How well do first-principles methods describe CsZnPO4 (P21/c)?

Volume: experiment: 16.50 Å³/atom (diffraction) | calculated: r2SCAN meta-GGA 16.64 Å³/atom